Formula  Symmetry  System  expt.  Method  Remark  Result
ordered KLiSe0.5Te0.5  P4mm  -  -  r²SCAN+D3(BJ)  -  calculated Eg^dir 3.114 eV
LaCeIr2Ga6 intermetallic  Amm2  -  -  r²SCAN+SOC  -  average DOS within approximately ±0.2 eV of the Fermi level 0.939 states/eV per atom
Sr8RuRh3 intermetallic  Pm-3m  -  -  DFT-HSE06  -  average DOS within approximately ±0.4 eV of the Fermi level 0.624 states/eV per atom; arithmetic mean of the Voigt and Reuss shear moduli 11.06 GPa; VRH Young's modulus 29.81 GPa; elastic modulus C11 79.71 GPa; elastic modulus C12 9.07 GPa; elastic modulus C44 3.70 GPa
FeCo2Ge  P4/mmm  -  -  DFT-HSE06  -  mean atomic volume 11.8 Å3/atom
calcium cadmium antimonide CaCd2Sb2  P-3m1  pressure: 4 GPa  CaCd2Sb2 (P-3m1) at ambient pressure: volume = 28.44 Å³/atom (diffraction)  DFT-r2SCAN  -  mean atomic volume 26.8 Å3/atom
lanthanum cobalt nickel phosphide LaCoNiP2  I-4m2  +2% isotropic strain within the (001) plane  -  PET-OMat-S (machine-learned potential)  -  ΔE vs. the undeformed cell 2.369 meV/atom; half-trace of the in-plane stress tensor (compression negative) 0.780 GPa
bismuth tungsten oxide Bi6WO12  R-3  -  -  DFT-HSE06  -  calculated band gap 3.42 eV
silver lanthanum yttrium selenide Ag2LaYSe4  P2/m  -  -  MACE-MPA-0 (machine-learned potential)  -  compression modulus 50 GPa
ordered Hf0.5Zr1.5CN  Pmmm  -  -  DFT-HSE06  doubtful: it includes the strain energy of another functional's geometry  heat of formation -1.49 eV per atom
B3P2Sb  P3m1  -1.5% biaxial strain in the (0001) plane  -  DFT-PBEsol  -  mean atomic volume 13.2 Å3/atom
Sn7Se5Te2  R-3m  shear strain of +2.25% between the [11-20] and [0001] directions  -  DFT-PBEsol  -  lowest q = 0 optical phonon frequency ν_opt (minus sign if imaginary) 13.65 cm^-1
scandium aluminum nitride ScAl5N6  P-4m2  -  -  DFT-PBEsol  -  conduction-band effective mass 0.50 m0
YPd2Sn intermetallic  Fm-3m  pressure: 2.5 GPa  -  AM05  without LO-TO splitting  ω_max(Γ) 182 cm^-1
cupric sulfate  I-4  -  CuSO4 (Pnma): volume = 11.30 Å³/atom (diffraction)  DFT-PBEsol  -  mean atomic volume 13.1 Å3/atom
ordered BaGaAlSe3.5S0.5  Cm  -  -  DFT-PBEsol  -  compression modulus 31 GPa
NbZn2Ga intermetallic  P4/mmm  -2.25% uniaxial strain parallel to [100]  -  PET-OMat-S (machine-learned potential)  without LO-TO splitting  ω_max(Γ) 246 cm^-1
lithium thallium iodide LiTlI2  Cmcm  -  -  DFT-r2SCAN  without LO-TO splitting  ω_max(Γ) 308 cm^-1
SrLa2S2F4  I4/mmm  +1% biaxial strain parallel to (001), zero out-of-plane strain  -  HISS+SOC  -  calculated band gap 3.12 eV
ordered BaLaCuS2Te0.5Se0.5  Amm2  -  -  RS-DDH  -  calculated band gap 2.03 eV
sodium silver scandium chloride NaAg2ScCl6  R-3  -2% uniaxial strain parallel to [1-100]  -  DFT-r2SCAN  -  c-axis lattice parameter 17.84 angstrom; density 3.463 g/cm3; average nearest-neighbor distance ⟨dNN⟩ 2.545 angstrom; minimum distance from Sc to its nearest neighbors 2.493 angstrom; maximum distance from Sc to its first-shell neighbors 2.499 angstrom; average lateral strain 0.705 %
ordered CsBeBr2.5Cl0.5  Cm  -  -  PBEsol+D3(BJ)  -  conduction-band effective mass 0.36 m0
FeCu2Zn4 intermetallic  I4/mmm  -  -  DFT-r2SCAN  -  calculated band gap 0.00 eV
GaAlPSb  I212121  -  -  MACE-MPA-0 (machine-learned potential)  without LO-TO splitting  ω_max(Γ) 371 cm^-1
NaAl2S3I  Cm  -0.75% isotropic strain within the (001) plane  -  r²SCAN+rVV10  -  calculated Eg^dir 2.934 eV